Simulation summary

xenon in Fm-3m was studied in LAK, where its 50th-percentile optical transition energy equals 10.57 eV.
Sn2ZrS4Te2 in P-3m1 (at 4 gigapascals) was studied in r²SCAN+rVV10, where its computed bandgap energy equals 0.00 eV.
Within r2SCAN, CuAl8 in I4/mmm (+2% (001) biaxial strain) is found to have an electronic density of states near the Fermi level (within about 0.2 eV) of 0.316 states/eV per atom and an avg. in-plane stress (+ = tension) of 3.651 GPa.
Within HSE06, hafnium sesquioxide in C2/m (+1.5% [010] uniaxial strain, lateral dimensions fixed) is found to have an electronic density of states near the Fermi level (within about 0.2 eV) of 0.282 states/eV per atom.
MgPdAu6 in I4/mmm was studied in r2SCAN (remark: doubtful: two programs disagree under PBEsol), where its length of lattice vector a equals 4.043 angstrom.
RuCuZn2 in Pm-3m was studied in r2SCAN, where its net spin moment equals 0.15 Bohr magnetons per atom.
Within PET-MAD-S 1.6 (machine-learned potential), WNi5Al4 in P4/mmm is found to have an average volume per atom of 11.9 Å³ per atom.
RuNiAl2 in P4/mmm was studied in MS0, where its enthalpy of formation equals -0.78 eV atom⁻¹.
dimanganese nitride in Pbcn (without spin polarization) was studied in r2SCAN, where its average volume per atom equals 9.0 Å³ per atom.
Within r²SCAN+rVV10, Hf2FePtSb2 in I-42d (+1.2% (001) biaxial strain) is found to have a strain energy per atom of 5.065 meV per atom and an avg. in-plane stress (+ = tension) of 3.382 GPa.
ordered Sn4BiAs0.5P1.5 in Pm was studied in SCAN+rVV10 (remark: doubtful: it includes the strain energy of another functional's geometry), where its enthalpy of formation equals 0.06 eV atom⁻¹.
Within BLYP, IrPtCuAl6 in P4mm is found to have an electronic density of states near the Fermi level (within about 0.2 eV) of 0.413 states/eV per atom.
Within LDA, Ca2CrAs3 in P-1 is found to have an average volume per atom of 20.9 Å³ per atom.
Within r2SCAN, ordered Ga0.5Al0.5Sb in P3m1 is found to have an electron effective mass m* of 0.10 m₀.
A sheet of Re2MoS6 was studied in SCAN, where its computed bandgap energy equals 0.00 eV.
Within PET-OMAD-S+D3(BJ) (machine-learned potential), CaZrSeO6 in P312 (+1.6% (11-20) biaxial strain) is found to have an average volume per atom of 12.7 Å³ per atom.
Within PBEsol, Fe4Ni3 in I4/mmm is found to have a D_calc of 8.594 g/cm3, an average nearest-neighbor distance ⟨d_NN⟩ of 2.426 angstrom, a length of lattice vector a of 2.918 angstrom, a lattice constant c of 18.13 angstrom and an average distance from the Ni site to its 8 nearest neighbors of 2.437 angstrom.
Al7P2As3Sb2 in Cm (keeping the Ga7P2As3Sb2 lattice) was studied in r2SCAN, where its average nearest-neighbor distance ⟨d_NN⟩ equals 2.443 angstrom and its average distance from the Al site to its 4 nearest neighbors equals 2.488 angstrom.
Within PBEsol, ordered Cd0.25Hg0.75Te in I-42m (under biaxial strain of +2% in the (100) plane, other dimensions fixed) is found to have a strain energy per atom of 7.203 meV per atom and an avg. in-plane stress (+ = tension) of 1.607 GPa.
C2H7N3Se2 in P-1 was studied in LDA (remark: doubtful), where its hole eff. mass (directional harmonic avg.) equals 2.612 m₀.
Within LDA, FeGa3 in P42/mnm (+6.75% shear strain between [100] and [001]) is found to have a hole eff. mass (directional harmonic avg.) of 0.667 m₀.
MoAu2 in Immm (keeping the MoPd2 lattice) was studied in HSE06, where its electronic density of states near the Fermi level (within about 0.2 eV) equals 0.800 states/eV per atom and its mean magnitude of the group velocity on the Fermi surface equals 3.867 10⁵ m/s.
Within HSE06, SrYMg4Pd2 in Amm2 is found to have an enthalpy of formation of -0.54 eV atom⁻¹.
Within optB88-vdW, AgI3 in R-3m is found to have an elastic stiffness c11 of 26.38 GPa, an elastic stiffness c12 of 15.45 GPa, an elastic stiffness c13 of 25.06 GPa, an elastic stiffness c33 of 88.35 GPa and an elastic stiffness c44 of -2.98 GPa.
Within LAK, ordered SnS1.5Se0.25Te0.25 in P3m1 is found to have an electronic density of states near the Fermi level (within about 0.4 eV) of 0.135 states/eV per atom.
Ba2CdO3 in I4/mmm was studied in HSE06, where its computed bandgap energy equals 2.86 eV.
TaIr2In in P4/mmm (on the lattice of TaCo2In) was studied in PBEsol+SOC, where its electronic density of states near the Fermi level (within about 0.2 eV) equals 1.076 states/eV per atom.
SmCuGe in P4/nmm was studied in PET-OMat-S (machine-learned potential) (remark: not the ground state), where its average volume per atom equals 20.1 Å³ per atom.
2H-tantalum disulfide (+1.2% uniaxial deformation along [1-100]) was studied in rVV10, where its average volume per atom equals 19.9 Å³ per atom. As measured, unstrained TaS2 (P63/mmc) has a volume of 19.18 Å³/atom (diffraction).
Within PBEsol, ZrTa2Fe3 in P4/mmm is found to have an elastic stiffness c13 of 154.3 GPa, an elastic stiffness c33 of 288.1 GPa, an elastic stiffness c44 of 54.52 GPa, a largest local magnetic moment (spin contribution) of 0.881 μB, an E_MAE (easy axis > 0) of -0.046 meV per atom and a magneto-crystalline anisotropy energy (MAE) per volume (positive values favour an easy axis) of -0.508 MJ/m³.
Ta2Ru5Co in P4/mmm (-3% (100) biaxial strain) was studied in PET-OMat-S (machine-learned potential), where its average volume per atom equals 14.0 Å³ per atom.
Ag3TiF7 in R3m was studied in LDA, where its computed bandgap energy equals 1.31 eV.